When SbN9 (space group R-3) (P = 4 GPa) is calculated with r2SCAN+D3(BJ), the unit cell dimension a is 6.935 angstrom, the c-axis length is 17.95 angstrom, the density ρ is 3.303 g/cm3, the average nearest-neighbor distance is 1.260 angstrom, the shortest bond length from Sb to its first coordination sphere is 2.170 angstrom and the longest Sb–X distance (X = first-shell neighbor) is 2.170 angstrom. We ran AM05 on ZrRu4Zn2Ge (space group P4/mmm) and found that its electronic DOS in a window of about ±0.2 eV centered on the Fermi energy is 0.963 states/eV per atom. We ran HSE06 on NbPd2Al (space group P4/mmm) (at 6 GPa) and found that its mean atomic volume is 14.6 Å3/atom. When Ta2WAl9 (space group Fmmm) is calculated with r2SCAN-L, the ΔEf is -0.29 eV atom⁻¹. When SrAlSiP3 (space group P2_1) is calculated with PET-OMAD-S (machine-learned potential), the Hill shear modulus is 20.66 GPa, the modulus of elasticity (Hill average) is 56.01 GPa, the maximum phonon frequency at Γ (simulation cell) is 488.3 cm-1, the VRH Poisson's ratio is 0.355, the polycrystalline P-wave velocity is 5.706 km/s and the polycrystalline transverse sound velocity is 2.703 km/s. When HfZrSnS6 (space group Cm) is calculated with mBEEF (remark: doubtful: it includes the strain energy of another functional's geometry), the ΔEf is -1.25 eV atom⁻¹. When BiSbS2O6F2 (space group Pm) is calculated with HSE06, the mean atomic volume is 17.7 Å3/atom. When K2NiF4-type Ca2SiO4 is calculated with BEEF-vdW, the lowest zone-center optical phonon frequency (negative if imaginary) is 185.2 cm-1. When ZrNi4Sn (space group F-43m) is calculated with r2SCAN, the electronic DOS in a window of about ±0.2 eV centered on the Fermi energy is 0.888 states/eV per atom. When KMg4As3 (space group P4/mmm) is calculated with r2SCAN, the ΔEf is -0.79 eV atom⁻¹. We ran PBEsol+SOC on ScHgZnAl (space group F-43m) (at the lattice parameters of ScAgZnAl) and found that its lowest zone-center optical phonon frequency (negative if imaginary) is 123.6 cm-1. When corundum-type In2O3 (space group R-3c) is calculated with r2SCAN (remark: without LO-TO splitting), the ω_max(Γ) is 611 cm-1. In experiments on it, the highest zone-centre phonon is 590.3 cm⁻¹ (powder, room-temperature Raman scattering).